DFT results

With r2SCAN+U, we obtain for Fe5O(OH)3F6 (P1) an atomic volume of 10.6 Å3/atom. With r2SCAN meta-GGA, we obtain for CaFe2Si2 (I4/mmm) a maximum atomic magnetic moment μ_max of 2.35 μ_B, a Js of 0.00 T, an absolute spin polarisation at the Fermi level of 0.0 % and a lowest energy among non-FM spin configurations, referenced to FM of -7 meV per magnetic atom. Calculations on LiCu3TiSe4 (P-43m) with DFT (PBE) yield a net spin moment of 0.00 μB per atom. Calculations on TbNiSb (P63/mmc) with r2SCAN meta-GGA yield a mass density of 8.89 g/cm^3, a signed distance to the hull of all other phases (positive above) of 104 meV atom⁻¹ and a Fermi-level density of states of 0.40 per eV per atom. Calculations on VOsSb (F-43m) with r2SCAN+rVV10 yield a calculated Eg (direct) of 1.25 eV. Calculations on CaHg2Zn2 (I4/mmm) with r2SCAN meta-GGA yield an atomic volume of 21.8 Å3/atom. Calculations on NbSeBr3 (C2/c) with HSE06 hybrid DFT yield a calculated band-gap energy of 1.73 eV. With r2SCAN meta-GGA, we obtain for RbLaTc2O6 (P4/mmm) an atomic volume of 12.6 Å3/atom. With DFT (PBE), we obtain for Lu2W3O12 (P-4m2) a mass density of 4.44 g/cm^3, a signed distance to the hull of all other phases (positive above) of 121 meV atom⁻¹ and a cohesion energy of 6.74 eV atom⁻¹. With r2SCAN+rVV10, we obtain for BaZnAl (Pnma) a mass density of 4.96 g/cm^3, a signed distance to the hull of all other phases (positive above) of 61 meV atom⁻¹, a cohesion energy of 2.78 eV atom⁻¹ and a Fermi-level density of states of 0.70 per eV per atom. Calculations on BiI3-type CrCl3 with r2SCAN meta-GGA yield a calculated Eg (direct) of 2.51 eV. As measured, CrCl3 (R-3) has an optical gap of 1.76 eV (single crystal, low-temperature absorbance). Calculations on La4I9Br3 (Pmm2) with r2SCAN+rVV10 yield a net spin moment of 0.00 μB per atom.